First-principles data

Compound  Space group  Theory  Result  experiment
Cu₇Ga₈  #221  DFT-r2SCAN  enthalpy of formation 0.02 eV/atom  -
InZr₂N₂  #129  HSEsol  ρ_calc 7.02 g/cm^3; energy relative to competing phases 144 meV atom⁻¹  -
HfNi₃  #221  DFT-r2SCAN  ρ_calc 11.67 g/cm^3; energy relative to competing phases 34 meV atom⁻¹; crystal binding energy relative to isolated atoms 5.55 eV/atom; Fermi-level density of states 0.15 per eV per atom  -
Li₄MgGa₂SnO₈  #78  DFT-r2SCAN  mean atomic volume 9.3 Å3/atom  -
NaLaTi₂O₆  #31  DFT-r2SCAN  ε_elec from r2SCAN 5.75  -
AlSbO4  P-421m  G0W0 from r2SCAN, before the exciton  calculated G₀W₀ quasiparticle gap (excitonic effects neglected) 4.60 eV  -
ZnV₂O₆  #60  DFT-r2SCAN  bulk elastic modulus 161 GPa  ZnV2O6 (monoclinic ambient phase, C2/m): bulk modulus = 129 GPa (300 K, high-pressure synchrotron powder XRD)
LiCuSb2S4  Pm  DFT-r2SCAN  ρ_calc 4.28 g/cm^3; energy relative to competing phases 87 meV atom⁻¹; crystal binding energy relative to isolated atoms 3.25 eV/atom  -